{"formula": "Pt-Ni compound PtNi2", "sg": "P-3m1", "case": "Ag at the Ni position, biaxially strained by -3% in the (0001) plane ({111} in cubic notation), 25% replaced by silver", "xc": "PBEsol", "density of electronic states g(E) within roughly 0.4 eV on either side of the Fermi level [states/eV per atom]": 1.183, "DOS spin polarization near EF [%]": -53.40, "total spin moment ms of the cell [Bohr magnetons]": 2.23, "highest spin magnetic moment among all atomic sites [Bohr magnetons]": 0.717}
{"formula": "magnesium zinc oxide (MgZnO2)", "sg": "Cm", "expt.": "MgZnO2 (alloy, P63mc): band gap 4.5 eV (film)", "xc": "LDA", "computed largest gap near EF [eV]": 1.909, "computed ε(lowest unoccupied) − ε(highest occupied) [eV]": 1.909}
{"formula": "hafnium zirconium nitride (Hf3ZrN4)", "sg": "P4/mmm", "case": "neutral Zr on the Hf site (site 2 of 2), 32-atom simulation cell, with respect to the elemental phases", "xc": "PBEsol", "remark": "doubtful: two programs disagree under PBEsol", "defect formation enthalpy ΔHf [eV]": 0.01}
{"formula": "RuCoGeSi", "case": "(100) film, about 14 Å thick (on the ordered crystal's own axes), with Sn for the outermost Ge", "xc": "PBEsol", "density of electronic states g(E) within roughly 0.2 eV on either side of the Fermi level [states/eV per atom]": 0.567, "DOS spin polarization near EF [%]": -8.53, "highest spin magnetic moment among all atomic sites [Bohr magnetons]": 0.614}
{"formula": "alpha-quartz GeO2", "case": "Ga at the Ge position, with 11.1% gallium", "xc": "PBEsol", "remark": "doubtful: this method may have relaxed the cell to another structure than the given one", "highest spin magnetic moment among all atomic sites [Bohr magnetons]": 0.184}
{"formula": "titanium platinum nickel silicide (Ti4PtNi3Si4)", "sg": "Pm", "xc": "PBEsol", "density of electronic states g(E) within roughly 0.4 eV on either side of the Fermi level [states/eV per atom]": 0.507}
{"formula": "Fe-Co compound Fe3Co", "sg": "P4/mmm", "case": "Pd at the Co position, with 25% palladium", "xc": "PBE", "density of electronic states g(E) within roughly 0.4 eV on either side of the Fermi level [states/eV per atom]": 0.653, "DOS spin polarization near EF [%]": -33.55, "total spin moment ms of the cell [Bohr magnetons]": 37.29, "highest spin magnetic moment among all atomic sites [Bohr magnetons]": 2.751}
{"formula": "ZnCdSSe(11-20)", "sg": "P3m1", "case": "4.1 Å slab", "xc": "HSE06@PBE", "valence band maximum below the vacuum level [eV]": 6.83}
{"formula": "scandium hafnium carbide (ScHf2C3)", "sg": "P-3m1", "xc": "SevenNet-0 (machine-learned potential)", "second-order elastic constant C44 [GPa]": 151.0}
{"formula": "Sc3Sb5Te12", "case": "sheet", "xc": "PBEsol", "remark": "doubtful", "valence band maximum below the vacuum level [eV]": 5.04}
{"formula": "hexagonal Gd2O3", "sg": "P-3m1", "case": "(0001) surface, 17.9 Å film", "xc": "PBE", "valence band maximum below the vacuum level [eV]": 5.87}
{"formula": "Ni12Al2BiSb", "sg": "Fmm2", "xc": "PBEsol", "density of electronic states g(E) within roughly 0.4 eV on either side of the Fermi level [states/eV per atom]": 0.801, "energy relative to the composition-weighted average of Ni6AlBi and Ni6AlSb in their Pmm2 forms [meV atom⁻¹]": 1.471}
{"formula": "α-CdSO4", "sg": "Pmn21", "case": "Sb at the Cd position, sublattice concentration 1/4", "xc": "PBE", "substitution energy E_sub [eV]": 2.52}
{"formula": "indium gallium selenide (InGaSe2)", "sg": "P3m1", "xc": "PBE0@PBE", "computed band gap [eV]": 1.67}
{"formula": "tantalum niobium carbide (TaNbC2)", "sg": "R-3m", "case": "(11-20) face, 4.7 Å slab", "xc": "PBEsol", "density of electronic states g(E) within roughly 0.2 eV on either side of the Fermi level [states/eV per atom]": 0.580}
{"formula": "MgCuAl2", "case": "(001) film, about 14 Å thick, with Ti for the outermost Al", "xc": "PBEsol", "WF [eV]": 3.04}